Computed values

Formula & Symmetry & Case & Functional & Volume [Å³ per atom] & experiment \\
\hline
scandium iodide & R-3 & +1.5% biaxial strain in the (0001) plane & r2SCAN+D3(BJ) & 39.2 & - \\
intermetallic TiIr2Zn & P4/mmm & - & WC & 14.0 & - \\
Cu3As & Pm-3m & - & DFT (r2SCAN) & 23.2 & Cu3As (P-3c1): volume = 13.48 Å³/atom (diffraction) \\
Sr3GeO4 & Amm2 & - & vdW-DF2 & 17.7 & - \\
intermetallic La3FeBi & R3m & -1% biaxial strain in the (0001) plane & hybrid DFT (HSE06) & 28.8 & - \\
lanthanum iridium arsenide LaIrAs & I4_1md & -1% biaxial strain in the (100) plane & DFT-PBEsol & 21.4 & - \\
YCuIn & P-62m & - & hybrid DFT (HSE06) & 21.2 & - \\
intermetallic TiIr2In & P4/mmm & - & DFT-PBEsol & 15.5 & - \\
nickel silver tin antimonide Ni2Ag2SnSb & P4mm & - & HISS+SOC & 16.9 & - \\
Zn3CdS2Se2 & R3m & - & DFT-PBEsol & 22.0 & - \\
MgAgAs-type NiLuSb & - & - & r2SCAN+rVV10 & 19.8 & volume = 20.04 Å³/atom (diffraction) \\
bismuth telluride Bi2Te5 & Fdd2 & - & PET-OMat-S (machine-learned potential) & 39.2 & - \\
intermetallic Al2RuCu & Fm-3m & - & DFT (LDA) & 12.8 & - \\
Ba3AsBr3 & Pm-3m & - & DFT-PBEsol & 39.6 & - \\
PbGe8Si3 & P3m1 & at 1 GPa & DFT-PBEsol & 22.9 & - \\
In2MgGeN4 & I-42m & - & r2SCAN+D3(BJ)-ATM & 13.5 & - \\
ordered Mo0.5W0.5V2 & F-43m & - & DFT-PBEsol & 13.8 & - \\
InSbO3 & R3m & - & WC & 15.8 & - \\
rhombohedral lithium niobate & R3c & +0.5% biaxial strain in the (11-20) plane & PET-OMat-S (machine-learned potential) & 11.1 & unstrained LiNbO3 (R3c): volume = 10.62 Å³/atom (300 K, diffraction) \\
magnesium boron nitride & P6_3/mmc & - & PET-OMat-S (machine-learned potential) & 12.7 & volume = 12.46 Å³/atom (diffraction) \\
spinel magnesium gallate & Fd-3m & - & DFT-PBEsol & 10.4 & - \\
In4PbP4Se & R3m & - & PET-OMat-S (machine-learned potential) & 28.8 & - \\
InS & P63/mmc & - & PET-OMat-S+D3(BJ) (machine-learned potential) & 25.9 & InS (Pnnm): volume = 23.29 Å³/atom (diffraction) \\
YCo2SiAs & I4mm & - & rev-vdW-DF2 & 15.0 & - \\
bromellite (beryllium oxide) & - & -1% uniaxial strain along [11-20] & Tersoff (force field) & 7.4 & unstrained BeO (P63mc): volume = 6.90 Å³/atom (diffraction) \\
Cd2MgS2Te & P3m1 & - & DFT (r2SCAN) & 27.6 & - \\
YTaAs & I4/mmm & +0.75% biaxial strain in the (001) plane & MS-B86bl & 20.5 & - \\
intermetallic Nb4Mo & I4/m & - & hybrid DFT (HSE06) & 17.3 & - \\
intermetallic FeIr2Rh & I-4m2 & at 2 GPa & mBEEF & 13.1 & - \\
Eu3Mg2Cu2P4 & P-3m1 & - & DFT-PBEsol & 19.7 & - \\
intermetallic HfVSn & I4/mmm & - & hybrid DFT (HSE06) & 19.0 & - \\
titanium silicide Ti2Si & I4/mcm & - & hybrid DFT (HSE06) & 15.3 & - \\